ordered Ta0.5Nb0.5C(11-20) slab (#187), 4.5 Å thick film
functional: PBEsol
mean distance to the nearest neighbour: 2.096 Å
distance between the film's outermost nuclei: 2.804 Å
shortest distance between two atoms: 2.044 Å

hcp scandium
functional: LDA
density of states within about 0.4 eV of the Fermi level: 1.639 states/eV per atom

nickel gallium sulfide, neutral vacancy on the S sublattice (V_S) (3-fold site) in a sheet, 28-atom simulation cell
functional: r2SCAN
remark: doubtful
work function: 5.2 eV

Zr5Al2C3 (#12), neutral C antisite on the Al site (C_Al), 30-atom simulation cell
functional: PBEsol
mean outward shift of the defect site's first shell of neighbours: -0.039 Å
largest shift of a host atom: 0.176 Å

InVO3 (#148)
functional: PBE
electron effective mass: 3.08 m_e

alpha-cesium chloride(110) slab (#221), 14.1 Å thick film
functional: r2SCAN
surface energy: 0.2 J/m2

ScV4N5 (P4/mmm), (101) surface, 11.3 Å film
functional: PBE
remark: doubtful: the cells may differ in a second way, such as a distortion that only some of them made, so their differences needn't come from the stated change
surface energy: 0.0 J/m2

ZrSSe (#12)
functional: HSE06@PBE
calculated widest gap near the Fermi level: 1.512 eV
calculated gap between filled and empty levels: 1.512 eV
measured: ZrSSe (alloy, P-3m1): band gap 1.32 eV (optical absorption)

Y2Ti2GeSi (P4mm)
functional: LAK
density of states within about 0.4 eV of the Fermi level: 0.894 states/eV per atom

CeFeSi, film, in (100) orientation,, with a thickness of about 8 Å, orientation given in the ordered crystal's own axes
functional: PBEsol
work function: 3.3 eV

PdSb2 (Pa-3), (111) surface, 7.5 Å film
functional: PBEsol
surface energy: 1.0 J/m2

ZrTiSi4 (Pmmn), (010) surface, 7.2 Å film
functional: r2SCAN
work function: 4.4 eV

GaAl2PAs2(010) slab (#44), 6.0 Å thick film
functional: AM05
remark: doubtful: it includes the strain energy of another functional's geometry
surface energy: 0.9 J/m2

ordered Sr0.5Ca0.5SnO3 (#121)
functional: PBE
formation energy: -2.2 eV/atom

NbMo2TiN4 (#10), W-on-Mo substitution (W_Mo) (site 2 of 2), 12.5% W doping
functional: PBEsol
density of states within about 0.4 eV of the Fermi level: 0.328 states/eV per atom

VSSe (#186), two-dimensional (2D) nanosheet, 4-layer
functional: PBE+D3(BJ)
density of states within about 0.2 eV of the Fermi level: 0.372 states/eV per atom
spin polarisation near the Fermi level: -27.06 %
largest spin moment on one atom: 0.853 μB